First-principles data

At the r²SCANh level, MgZn3Se3Te in R3m shows a calculated bandgap energy of 1.8 eV. According to HSE06 hybrid DFT, Ga4PBi2Sb in R3m has a calculated bandgap energy of 0.0 eV. According to HISS, Pd2AuZn3 in P4/mmm (under an applied pressure of 5 GPa) has a calculated bandgap energy of 0.0 eV. At the r²SCAN-L level, LaHgHfP3 in P2_1/m shows a calculated bandgap energy of 0.0 eV. According to HSE06 hybrid DFT, RbSnSb in R3m (on the lattice of RbSnAs) has a calculated bandgap energy of 1.0 eV. At the mBJ level, Sc2SSe2 in Immm shows a calculated bandgap energy of 1.1 eV. According to HISS, FeGa2Al6 in P-62m has a calculated bandgap energy of 0.0 eV. At the HSE12s level, LuNi4Al in F-43m shows a calculated bandgap energy of 0.0 eV. According to r2SCAN meta-GGA, Cu3AsTe4 in I-42m has a calculated bandgap energy of 0.0 eV. At the HSE06 hybrid DFT level, TaMoCo6 in P-6m2 (at the lattice parameters of TaMoRh6) shows a calculated bandgap energy of 0.0 eV. At the r²SCAN+SOC level, kesterite Cu2ZnSnS4 ((001)-plane biaxial strain: +2.4%) shows a calculated bandgap energy of 0.4 eV. According to rVV10, Se in C2221 has a calculated bandgap energy of 0.8 eV. Experimentally, Se (grey (trigonal), P3121) has a band gap of 1.8 eV. According to SCAN, NaPN2 in Fd-3m has a calculated bandgap energy of 0.8 eV. At the DFT (PBEsol) level, In2Ga3P3As2 in R3m (remark: doubtful: the gap is so narrow that the bands may be crossed or inverted) shows a calculated bandgap energy of 0.1 eV. At the HSE06 hybrid DFT level, CuWSe4 in P2/c shows a calculated bandgap energy of 0.0 eV. At the r²SCAN50 level, B2PSb in R3m shows a calculated bandgap energy of 3.0 eV. According to DD-RSH-CAM, S in C222_1 ((001)-plane biaxial strain: +1.5%) (remark: doubtful: the k-points may have missed a band edge, or a crossing of bands) has a calculated bandgap energy of 3.7 eV. Measurements on unstrained S (Fddd) find a band gap of 2.65 eV (298 K). According to rSCAN, SrHfV2O8 in C2/m (under uniaxial strain of +1.5% in the [001] direction, other dimensions fixed) has a calculated bandgap energy of 3.4 eV. At the HISS level, CsScS2 in P6_3/mmc (uniaxial strain ε = -1.5% along [1-100]) shows a calculated bandgap energy of 3.0 eV. At the HSE06 hybrid DFT level, Sr2RhGa in R3m shows a calculated bandgap energy of 0.0 eV. At the mTASK level, Sc3CuO6 in P-1 (+3% biaxial strain in the (010) plane) shows a calculated bandgap energy of 1.0 eV. According to DFT (PBEsol), BaSr3O4 in Pm-3m ((001)-plane biaxial strain: +1%) has a calculated bandgap energy of 2.2 eV. According to r2SCAN meta-GGA, CsRb2Ir3S6 in Cm ((001)-plane biaxial strain: -2%) has a calculated bandgap energy of 1.6 eV. At the v2-sregTM level, PNO in I2_12_12_1 shows a calculated bandgap energy of 5.4 eV. At the DFT (PBEsol) level, MAX-phase Zr2InN (uniaxial strain ε = -0.75% along [0001]) shows a calculated bandgap energy of 0.0 eV. At the BEEF-vdW level, TlBiS2 in R3m shows a calculated bandgap energy of 0.9 eV. Experiment gives TlBiS2 (R-3m) a band gap of 0.4 eV. At the r2SCAN meta-GGA level, Lu2ZnIn in P4/mmm shows a calculated bandgap energy of 0.0 eV. At the HISS+SOC level, Y2SiMoO8 in I-4 shows a calculated bandgap energy of 4.4 eV. At the WC level, Mn3Si in Fm-3m (-3.6% uniaxial strain along [001]) shows a calculated bandgap energy of 0.0 eV. In experiments on unstrained Mn3Si (Fm-3m), the band gap is 0 eV (metallic, no gap). At the DFT (PBEsol) level, Mg2Cd2SeTe3 in Amm2 shows a calculated bandgap energy of 1.1 eV. According to r²SCAN-L, B20 PtAl in P213 has a calculated bandgap energy of 0.0 eV. When PtAl (P213) is measured, the band gap is 0 eV (cubic chiral B20 (FeSi type), metallic, no gap). At the HSEsol level, TiVSi in P4/nmm (under uniaxial strain of +2% in the [100] direction, other dimensions fixed) shows a calculated bandgap energy of 0.0 eV.